Crystal  Space group  Case  Functional  Remark  Result  experiment
rhombohedral Cd6S5Te  R3, no. 146  +0.5% [1-100] uniaxial strain  HSE06  -  unit cell dimension a 7.377 Å; c-axis length 20.73 Å; volumetric mass density 4.926 g/cm3; mean nearest-neighbour distance 2.574 Å; d_min(Cd–first shell) 2.536 Å; longest Cd–neighbour distance in the first coordination sphere 2.790 Å  -
orthorhombic Ni2PdPt2Co3  Pmmm, no. 47  under uniaxial strain of +2.4% in the [001] direction, other dimensions fixed  r²SCAN  -  mean nearest-neighbour distance 2.590 Å; d_min(Pt–first shell) 2.588 Å; longest Pt–neighbour distance in the first coordination sphere 2.729 Å  -
rhombohedral SnBiPd  R3m, no. 160  -  PBEsol  -  formation energy from the elements -0.17 eV atom⁻¹  -
Nb2Sn3SSe9  P3m1  +4.5% biaxial strain in the (0001) plane  SG4  -  N(E) within ~0.4 eV of E_F 0.385 states/eV per atom  -
Cr3Co4Sn2  P-3m1  -  HSE06  not the ground state; doubtful  formation energy from the elements 0.07 eV atom⁻¹  -
monoclinic MnCu2SiS3Se  Cm, no. 8  2.5 GPa  HSE06  -  volume 18.9 Å^3/atom  -
tetragonal Fe2CrCSn  P4/mmm, no. 123  biaxially strained by +2% in the (001) plane, cell otherwise fixed  r²SCAN  -  N(E) within ~0.2 eV of E_F 0.686 states/eV per atom; spin polarization around the Fermi energy -14.56 %; largest single-site spin moment (m_max) 2.381 Bohr magnetons  -
C40 TiSi2  -  -  PBEsol  -  single-crystal elastic constant C33 418.9 GPa; single-crystal elastic constant C44 89.75 GPa; Poisson's ratio ν_H in the Hill approximation 0.186; longitudinal sound velocity v_l (polycrystalline) 8.771 km s⁻¹; speed of sound (shear waves, polycrystal) 5.447 km s⁻¹; elastic Debye temperature θ_D 744.0 K  TiSi2 (Fddd): Poisson's ratio 0.24, longitudinal speed of sound 8.629 km/s (single crystal, Hill average of Nakamura's measured single-crystal elastic constants), transverse speed of sound 5.345 km/s (single crystal, Hill average of Nakamura's measured single-crystal elastic constants), Debye temperature 727 K (single crystal, from elastic constants, Hill average of Nakamura's measured single-crystal elastic constants)
cubic PdCr3  Pm-3n, no. 223  same cell size and shape as V3Pd  r²SCAN+rVV10  -  magnetic moment per atom 0.99 μB/atom  -
C7H8O2Te  P-1  -  DD-r²SCANH+SOC  -  calculated min. direct gap 4.397 eV  -
triclinic Ti10ON  P-1, no. 2  -1% [001] uniaxial strain  PBEsol  -  calculated bandgap 0.00 eV  -
triclinic SnLi2I4  P-1, no. 2  C2/m site ordering  PBEsol  -  volume 32.7 Å^3/atom  -
tetragonal Pt9CrTi2  P4/mmm, no. 123  (110) plane strained biaxially by -3%  MACE-MPA-0 (machine-learned potential)  -  volume 14.9 Å^3/atom  -
C3S8  P-1  at 6 GPa  PET-OMat-S+D3(BJ) (machine-learned potential)  without LO-TO splitting  maximum zone-center phonon frequency (no LO-TO splitting) 1393 cm^-1  -
trigonal Zr4S4Se3Te  P3m1, no. 156  -  r²SCAN+rVV10  -  N(E) within ~0.4 eV of E_F 0.219 states/eV per atom  -
tetragonal Rb2SBr4  I4/mmm, no. 139  -  AM05  -  formation energy from the elements -1.03 eV atom⁻¹  -